Calculated properties

Calculations on rocksalt KF with HSE06@PBE yield a calculated electronic band gap of 8.41 eV. When KF (Fm-3m) is measured, the band gap is 10.8 eV (rock salt, mostly low-temperature values).
Calculations on BaPd2CSe [P4mm] (-1% biaxial strain in the (100) plane) with LDA yield a V/N of 18.2 Å^3/atom.
Calculations on rhombohedral ordered Sn₀.₅Ge₀.₅Se [R3m] with vdW-DF-cx (remark: doubtful) yield a calculated electronic band gap of 0.33 eV.
Calculations on orthorhombic ordered Zr₀.₅Hf₀.₅Si [Pmc2₁] with MACE-MPA-0 (machine-learned potential) yield a frequency of the lowest Γ-point optical mode (negative values denote imaginary frequencies) of 92.78 cm^-1.
Calculations on orthorhombic ZrNbSiGe [Pmm2] with PET-MAD-S 1.6 (machine-learned potential) yield a V/N of 17.5 Å^3/atom.
With PBE, we obtain for rhombohedral NaSbSeTe [R3m] a calculated lowest direct bandgap of 1.253 eV.
Calculations on BaCaW2O8 [I-4] with PBEsol yield a ρ of 6.284 g/cm3, an avg. NN distance rNN of 1.929 Å, a lattice parameter a of 5.462 Å, a lattice parameter c of 11.92 Å and a mean bond length between the Ca site and its 8 nearest neighbours of 2.537 Å.
With PBE0, we obtain for cubic ordered Ba₀.₅Ca₀.₅TiO₃ [Fm-3m] a calculated lowest direct bandgap of 4.054 eV.
Calculations on LaCuOSe [P4/nmm] (+2% biaxial strain in the (001) plane, other dimensions held) with PBE yield an E_strained − E_unstrained of 8.285 meV/atom and a mean in-plane normal stress in the tension-positive convention of 3.578 GPa.
Calculations on trigonal ordered Mg₀.₃₇₅Zn₀.₆₂₅O [P3m1] ((11-20) in-plane biaxial strain of +2%) with PBEsol yield a lattice parameter a of 3.289 Å, a lattice parameter c of 21.09 Å, a ρ of 4.529 g/cm3, an avg. NN distance rNN of 1.984 Å, a shortest center-to-vertex distance in the Zn coordination polyhedron of 1.987 Å and a longest Zn bond length in the first coordination shell of 2.001 Å.
Calculations on orthorhombic CO₂ [C222₁] with PBEsol yield a V/N of 7.9 Å^3/atom. Experimentally, CO2 (Pa-3) has a volume of 14.82 Å³/atom (150 K, diffraction).
Calculations on MgCd2Zn2S5 [R3m] with HSE06+D3(BJ)-ATM yield a calculated lowest direct bandgap of 2.602 eV.
Calculations on FeSi-type RuSi [P213] (+1% biaxial strain in the (001) plane) with HSE06 (remark: doubtful: the step to a band edge, which was taken from another method's bands, may not hold here) yield a calculated lowest direct bandgap of 0.737 eV. As measured, unstrained RuSi (P213) has a band gap of 0.26 eV (electrical transport).
With PET-OMat-S (machine-learned potential), we obtain for Ni2HfTiO6 [R3] (-1.6% biaxial strain in the (0001) plane) an E_strained − E_unstrained of 6.620 meV/atom and a mean in-plane normal stress in the tension-positive convention of -6.041 GPa.
With PBE, we obtain for trigonal YLuAl₂O₆ [P-3m1] ((0001) in-plane biaxial strain of +1.6%) an out-of-plane strain ε⊥ for the (0001) orientation of -1.656 %.
With rev-vdW-DF2, we obtain for tetragonal MgLiBi [P4/nmm] a calculated electronic band gap of 0.00 eV. When MgLiBi (antifluorite type, F-43m) is measured, the band gap is 0.4 eV.
Calculations on trigonal In₆Sb₅N [P31m] with r2SCAN yield an average DOS within approximately ±0.4 eV of the Fermi level of 0.073 states/eV per atom.
Calculations on Cd5ZnS5Se [P31m] with PBE0 yield a calculated electronic band gap of 2.87 eV.
Calculations on a sheet of Ga3N3H2 with PBEsol yield a reciprocal of the direction-averaged inverse hole effective mass of 1.422 m_e.
With r²SCAN+D3(BJ), we obtain for Hf2ZrTiSe8 [P-3m1] (-1.2% biaxial strain in the (0001) plane) an E_strained − E_unstrained of 3.489 meV/atom and a mean in-plane normal stress in the tension-positive convention of -1.818 GPa.
Calculations on ScLuO3 [P3m1] with PBE yield a reciprocal of the direction-averaged inverse hole effective mass of 0.850 m_e.
With GLLB-SC, we obtain for InTe [R3m] a calculated lowest direct bandgap of 0.554 eV. In experiments on InTe (I4/mcm), the band gap is 0.22 eV (polycrystal, optical absorption).
With rev-vdW-DF2, we obtain for WSiC2 [P63mc] (at 5 GPa) an average DOS within approximately ±0.2 eV of the Fermi level of 0.452 states/eV per atom.
With r2SCAN, we obtain for orthorhombic SnPbZrTiO₆ [Imm2] ((001) in-plane biaxial strain of -2.4%) a calculated electronic band gap of 1.92 eV.
With WC, we obtain for trigonal HfSiC₂ [P3m1] (remark: doubtful) a reciprocal of the direction-averaged inverse hole effective mass of 1.251 m_e.
With MACE-MPA-0 (machine-learned potential), we obtain for monoclinic TaMoPt₄Si₆ [Pm] (-0.8% strain applied along the [001] axis) an E_strained − E_unstrained of 0.711 meV/atom and a uniaxial stress (tension positive) of -1.869 GPa.
Calculations on a sheet of GeTe with WC yield an ionisation energy of 4.65 eV.
Calculations on monoclinic V₃Mn₃Pb₂ [Pm] with PBEsol yield an enthalpy of formation of 0.22 eV/atom.
Calculations on trigonal ordered W₀.₅Mo₀.₅Se₀.₅Te₁.₅ [P3m1] ((0001) in-plane biaxial strain of -1%) with GW (G0W0@PBEsol) yield a calculated lowest direct bandgap of 1.161 eV.
Calculations on orthorhombic ZrSi₂O₆ [C222] with mBJ (remark: doubtful) yield a reciprocal of the direction-averaged inverse hole effective mass of 3.284 m_e.
Calculations on rhombohedral Sb [R-3m] (at 1 GPa) with SevenNet-l3i5 (machine-learned potential) (remark: without LO-TO splitting) yield a highest Γ-point phonon frequency of 146 cm^-1. When Sb (R-3m) is measured, the highest zone-centre phonon is 150 cm⁻¹ (at room temperature, by Raman spectroscopy, on crystalline antimony of 99.999% purity).
Calculations on Hf3Ti5Si8 [Pmm2] with r²SCAN+rVV10 yield an average DOS within approximately ±0.4 eV of the Fermi level of 0.470 states/eV per atom.